triclinic FeGeO₆H₆ [P1, triclinic] by optB88-vdW -> m_spin(Fe) 3.42 μB
orthorhombic FeLiPO₄ [Pnma, orthorhombic] by PBE -> m_spin(Fe) 3.31 μB [experiment: ordered moment = 3.93 μB (olivine, single crystal, for Fe, 10 K, single-crystal neutron diffraction)]
hexagonal Fe₂BP₃O₁₂ [P6₃/m, hexagonal] by rVV10 -> m_spin(Fe) 3.74 μB
tetragonal Fe₂As [P4/nmm, tetragonal] by BLYP -> m_spin(Fe) 2.64 μB [experiment: ordered moment = 2.05 μB (Cu2Sb type, for Fe, M(II) site)]
orthorhombic FeYO₃ by revTPSS -> m_spin(Fe) 3.61 μB
orthorhombic FeOCl [Pmmn, orthorhombic] by r2SCAN -> m_spin(Fe) 3.74 μB
θ-Al₁₃Fe₄ by vdW-DF2 -> m_spin(Fe) 0.00 μB
inverse Heusler Fe2CoSi [F-43m] by revPBE+D3 -> m_spin(Fe) 2.62 μB, m_spin(Co) 1.07 μB
FeV2O4 [Fd-3m] by optB86b-vdW -> m_spin(Fe) 3.08 μB, m_spin(V) 1.47 μB [experiment: ordered moment = 0.85 μB (spinel, for V)]
D03 AlFe₃ by PBE -> m_spin(Fe) 2.40 μB [experiment: ordered moment = 1.46 μB (D03, for Fe, 298 K, A site, neutron diffraction)]
inverse spinel TiFe₂O₄ [Imma, orthorhombic] by LAK -> m_spin(Fe) 3.60 μB [experiment: TiFe2O4 (phase not stated): ordered moment = 4.2 μB (for Fe, 4.2 K)]
iron pyrite (FeS₂) by revPBE+D3 -> m_spin(Fe) 0.00 μB